DFT results

HSE06 hybrid DFT predicts that RbCaSbI6 (P312) has a volume of 49.8 Å³ per atom. DFT (PBEsol) predicts that SrZnO₂ (Pnma, no. 62) has a volume of 13.5 Å³ per atom. In the lab, it shows a volume of 13.90 Å³/atom (diffraction). HSE06 hybrid DFT gives Pb₃SnS₄ (R3̄m, no. 166) (at 2 GPa) a volume of 25.2 Å³ per atom. rVV10 predicts that Zr₃Se₂ (I4/mmm, no. 139) has a volume of 22.5 Å³ per atom. PET-OMAD-S (machine-learned potential) predicts that Hf3TiTa4Ge4 (I4mm) has a volume of 17.7 Å³ per atom. PET-OMat-S (machine-learned potential) gives HfNb (Fd3̄m, no. 227) a volume of 20.1 Å³ per atom. optB88-vdW gives Li₂HgGeS₂Te₂ (C2, no. 5) a volume of 26.3 Å³ per atom. vdW-DF3-opt2 gives AuTe₂S (Cm, no. 8) a volume of 25.6 Å³ per atom. HSE06 hybrid DFT predicts that LiCu₂VSe₃S (Cm, no. 8) has a volume of 24.0 Å³ per atom. DFT-LDA gives Li2YSbTe2Se2 (P2/m) a volume of 24.3 Å³ per atom. r2SCAN+SOC predicts that NiCuIn₄ (P4/mmm, no. 123) (at 6 GPa) has a volume of 18.8 Å³ per atom. DFT (PBEsol) gives Zn₂Sn₂P₃As (C2, no. 5) a volume of 22.9 Å³ per atom. vdW-DF3-opt1 predicts that famatinite (Cu₃SbS₄) has a volume of 19.2 Å³ per atom. In experiments on it, the volume is 19.49 Å³/atom (diffraction). HSE06 hybrid DFT gives MgMnSi (P4/nmm, no. 129) (remark: doubtful) a volume of 17.9 Å³ per atom. r2SCAN+rVV10 predicts that Ca2ICl3 (Cm) has a volume of 31.5 Å³ per atom. DFT (PBEsol) predicts that Ca₂Sn₂SiP (P4mm, no. 99) has a volume of 25.6 Å³ per atom. r2SCAN meta-GGA predicts that RbNaMgO₂ (C2/c, no. 15) (at 15 GPa) has a volume of 13.3 Å³ per atom. optPBE-vdW predicts that w-BN (P6₃mc, no. 186) has a volume of 6.0 Å³ per atom. As measured, BN (F-43m) has a volume of 5.91 Å³/atom (diffraction). HSE06 hybrid DFT predicts that ZnNiGaAl (P4mm, no. 99) has a volume of 13.7 Å³ per atom. WC gives Hf3TaC4 (P4/mmm) a volume of 12.0 Å³ per atom. DFT-LDA gives CoIn₄ (I4/mmm, no. 139) a volume of 21.7 Å³ per atom. GFN1-xTB (tight binding) gives InGa2P3 (C222) a volume of 23.4 Å³ per atom. HSE06 hybrid DFT predicts that In₅As₄Sb (R3m, no. 160) (+0.75% uniaxial strain along [11-20]) has a volume of 29.9 Å³ per atom. HSEsol predicts that Co₂GaGe (Fm3̄m, no. 225) (+1.5% biaxial strain in the (001) plane) has a volume of 11.7 Å³ per atom.